Computed values

When Hf5NbN6 [P-3m1] (+1% biaxial strain in the (0001) plane, other dimensions held) is calculated with r²SCAN, the electronic DOS in a window of about ±0.4 eV centered on the Fermi energy is 0.311 states/eV per atom, the strain energy E_s is 4.401 meV atom⁻¹ and the avg. in-plane stress (+ = tension) is 6.440 GPa.
When skutterudite EuOs4Sb12 is calculated with r²SCAN (remark: doubtful), the electronic DOS in a window of about ±0.4 eV centered on the Fermi energy is 0.528 states/eV per atom and the electron spin polarization in an energy window around E_F is 31.50 %.
We ran PBE on W4GaS8 [#216] (+0.75% biaxial strain parallel to (001)) (remark: doubtful: the average over energy may be far from the value at the Fermi level itself, and can even change the other way) and found that its electronic DOS in a window of about ±0.4 eV centered on the Fermi energy is 0.375 states/eV per atom.
We ran LDA on Co6HfZr2Si6 [#12] (+0.75% [100] uniaxial strain) and found that its electronic DOS in a window of about ±0.4 eV centered on the Fermi energy is 0.553 states/eV per atom, its strain energy E_s is 0.632 meV atom⁻¹ and its uniaxial stress (tension positive) is 2.209 GPa.
When AlZrTaC3 [#12] is calculated with r²SCAN, the electronic DOS in a window of about ±0.4 eV centered on the Fermi energy is 0.174 states/eV per atom.
When RuCo2NiSi8 [#12] (+1% biaxial strain parallel to (100)) is calculated with r²SCAN, the electronic DOS in a window of about ±0.4 eV centered on the Fermi energy is 0.338 states/eV per atom, the strain energy E_s is 2.382 meV atom⁻¹ and the avg. in-plane stress (+ = tension) is 3.057 GPa.
When Mg2Cu [#180] (-1% [1-100] uniaxial strain) is calculated with r²SCAN, the electronic DOS in a window of about ±0.4 eV centered on the Fermi energy is 0.306 states/eV per atom, the strain energy E_s is 0.562 meV atom⁻¹ and the uniaxial stress (tension positive) is -0.837 GPa.
We ran PBEsol on LaMnSi [#129] (ferromagnetic (001) planes stacked antiferromagnetically) and found that its electronic DOS in a window of about ±0.4 eV centered on the Fermi energy is 0.889 states/eV per atom, its largest on-site spin moment is 1.769 Bohr magnetons and its total energy relative to the ferromagnetically initialized calculation is 9.97 meV per Mn atom. In the lab, LaMnSi (P4/nmm) shows an ordered moment of 3.27 μB (for Mn, at 1.4 K, by neutron diffraction, on a polycrystal).
We ran PBE on Si7C4Ge3 [#160] and found that its electronic DOS in a window of about ±0.4 eV centered on the Fermi energy is 0.230 states/eV per atom.
We ran rev-vdW-DF2 on Hf2ZrNbO8 [#38] (-0.5% biaxial strain parallel to (010)) (remark: doubtful: the average over energy may be far from the value at the Fermi level itself, and can even change the other way) and found that its electronic DOS in a window of about ±0.4 eV centered on the Fermi energy is 0.305 states/eV per atom.
We ran r²SCAN on Hf6CN5 [#12] (-0.8% [100] uniaxial strain) and found that its electronic DOS in a window of about ±0.4 eV centered on the Fermi energy is 0.249 states/eV per atom, its strain energy E_s is 1.338 meV atom⁻¹ and its uniaxial stress (tension positive) is -4.327 GPa.
We ran PBEsol on CoAgAl2 [#156] (with the lattice vectors of CoCuAl2) and found that its electronic DOS in a window of about ±0.4 eV centered on the Fermi energy is 0.559 states/eV per atom, its electron spin polarization in an energy window around E_F is -31.05 % and its largest on-site spin moment is 1.672 Bohr magnetons.
We ran PBEsol on Pt3NiSi4 [Cmc21] and found that its electronic DOS in a window of about ±0.4 eV centered on the Fermi energy is 0.259 states/eV per atom.
We ran PBEsol on CoNi7Ge4Si4 [#6] (+2% biaxial strain parallel to (010)) and found that its electronic DOS in a window of about ±0.4 eV centered on the Fermi energy is 0.305 states/eV per atom, its strain energy E_s is 1.522 meV atom⁻¹ and its avg. in-plane stress (+ = tension) is 1.051 GPa.
We ran PBE on Zr2S3Te [#31] (remark: doubtful) and found that its electronic DOS in a window of about ±0.4 eV centered on the Fermi energy is 0.361 states/eV per atom.
We ran PBEsol on Pb3HfSn2S9 [#65] (remark: doubtful) and found that its electronic DOS in a window of about ±0.4 eV centered on the Fermi energy is 0.280 states/eV per atom.